Computed values

Rb2TlPt3Ir3B7N7Te12 [P3] was studied in r2SCAN+rVV10, where its volume equals 20.8 Å³/atom. Within DFT-PBEsol, BaPd2Ga2 [Fddd] is found to have a volume of 21.9 Å³/atom. Within DFT (r2SCAN), Zr5W2Ge2C6 [P63/mmc] is found to have a volume of 13.7 Å³/atom. Gd3SiON3H2 [Cmc21] was studied in DFT (r2SCAN), where its volume equals 13.6 Å³/atom. Within DFT (r2SCAN), ZnSb₂O₄ [P4₂/mbc] is found to have a volume of 15.6 Å³/atom. As measured, it has a volume of 15.28 Å³/atom (diffraction). Within DFT (r2SCAN), Mg3Ni4ScTi8O24 [R3] is found to have a volume of 10.2 Å³/atom. Zr₈CsSi₈Sb₄Te₄ [Cmmm] was studied in r2SCAN+rVV10, where its volume equals 23.7 Å³/atom. NaCaMg₄Cr₄Si₅O₂₄As [I4̄c2] was studied in r2SCAN+U, where its volume equals 10.2 Å³/atom. Nb₂CSe₂ [P3m1] was studied in r2SCAN+rVV10, where its volume equals 17.3 Å³/atom. Within DFT (r2SCAN), ZrTmGe₄ [Amm2] is found to have a volume of 19.3 Å³/atom. K3In2AlTe6 [I4/mcm] was studied in r2SCAN+rVV10, where its volume equals 33.2 Å³/atom. Within DFT (r2SCAN), Ta₃Sn₃Al₄S₂₀ [P1] is found to have a volume of 21.7 Å³/atom. Cs3Sc8Zr4O8N8 [Cm] was studied in r2SCAN+rVV10, where its volume equals 14.1 Å³/atom. Pr2AlO3N [Immm] was studied in DFT (r2SCAN), where its volume equals 12.8 Å³/atom. Within DFT (r2SCAN), ScNiAs [Pnma] is found to have a volume of 15.1 Å³/atom. Within DFT (r2SCAN), La3ScNi4 [Pmm2] is found to have a volume of 21.1 Å³/atom. ScYC [F4̄3m] was studied in DFT (r2SCAN), where its volume equals 20.5 Å³/atom. Within r2SCAN+rVV10, CoTe₃ [P2₁/c] is found to have a volume of 23.7 Å³/atom. Within r2SCAN+rVV10, KTeOF₅ [P1] is found to have a volume of 14.4 Å³/atom. Within DFT (r2SCAN), AuPt₃Si [P4/nmm] is found to have a volume of 15.8 Å³/atom. SrMgO2 [Pnma] was studied in DFT (r2SCAN), where its volume equals 13.2 Å³/atom. Bi3Te [Pmm2] was studied in r2SCAN+rVV10, where its volume equals 33.7 Å³/atom. NaSc2Al7C7 [P-6m2] was studied in DFT (r2SCAN), where its volume equals 12.1 Å³/atom. Th3Co3Sb4 [I-43d] was studied in r2SCAN+rVV10, where its volume equals 22.1 Å³/atom. Measurements on it find a volume of 21.93 Å³/atom (diffraction). Within DFT (r2SCAN), Pt₃Pa [P6₃/mmc] is found to have a volume of 18.0 Å³/atom. Mn23V2O50 [R-3] was studied in r2SCAN+U+rVV10, where its volume equals 12.2 Å³/atom. Within r2SCAN+rVV10, TlIn₂B₃O₉ [C2/c] is found to have a volume of 10.7 Å³/atom. Cu₂CaBa₂Si₂ [P3̄m1] was studied in r2SCAN+rVV10, where its volume equals 27.7 Å³/atom. Within r2SCAN+rVV10, SrGeB₂O₆ [R3̄] is found to have a volume of 10.7 Å³/atom. BeSi3B21As3 [Cm] was studied in r2SCAN+rVV10, where its volume equals 10.0 Å³/atom. Pd₂Nb [Immm] was studied in DFT (r2SCAN), where its volume equals 15.6 Å³/atom. SnMgK₂S₄ [I4̄2m] was studied in r2SCAN+rVV10, where its volume equals 24.4 Å³/atom.